DFT results

Formula  Space group  System  lab value  Functional  Remark  Magnetic moment [μB per atom]
Y2RuMnO6  Fm-3m  -  -  PBE  -  0.39
Fe  I4/mmm  +1.6% uniaxial strain along [100], other dimensions held  Fe (bct, I4/mmm): saturation moment per atom 2.2 μB (40 K, 0.8 nm film on MgO(001), Au capped, polarised neutron reflection)  PBE  -  0.00
Na4Li2VO5  Cmcm  -  -  PBE+U  -  0.08
PdNi3  C2/m  -  Ni0.75Pd0.25 (alloy, Fm-3m): saturation moment per atom 0.59 μB  revPBE  -  0.60
CuZrN2  R-3m  -  -  WC  -  0.00
GdFeGe2O7  Cmme  -  -  PBE+U  -  1.09
Ca3Os2MnO9  Cmcm  -  -  PBE+U  -  0.00
PdNi  P-6m2  +2.25% biaxial strain in the (10-10) plane  -  PBEsol  -  0.53
ordered Ru2Ge0.5Si0.5  P-6m2  -  -  r2SCAN  -  0.44
MnCoPd3Cu3  P-4m2  -  -  LDA  -  0.80
Rb4NiFe2O6  C2/m  -  -  r2SCAN  -  0.46
LaVO3  Pnma  +1% biaxial strain in the (001) plane  -  PBE  -  0.40
FeRhNi2  Pmm2  fixed FeCoNi2 cell  -  LDA  -  1.05
VPtS4  P2/m  -  -  r2SCAN  -  0.19
MnSnAs2O8  C2/c  -  -  PBE+U  -  0.25
Mn6RuPtC2  P4/mmm  fixed Mn6RuPtN2 cell  -  LDA  -  0.00
RuCo3Si4  R3  +4.5% shear strain between [0001] and [1-100]  -  PBE  -  0.07
B2 MnZn  -  -1.6% biaxial strain parallel to (001)  -  RPBE  -  0.00
MoSn3S8  R-3m  (11-20)-plane biaxial strain: -3.6%, cell clamped out of plane  -  RPBE  doubtful: the run may have ended in a false, metastable or unconverged electronic or spin state  0.00
Li2NiZrO4  C2/m  -2.4% uniaxial strain along [010]  -  PW91  -  0.25
KMgCrF6  Imma  -  -  PBE+U  -  0.33
CrVCN  Pm  fixed CrHfCN cell  -  PBEsol  doubtful  0.14
H12CuSnN2O6  P-1  -1.5% biaxial strain parallel to (100)  -  PBEsol+D3  -  0.05
lead iron tantalate (Pb2FeTaO6)  P4/mmm  -  -  HSE06  not the ground state  0.50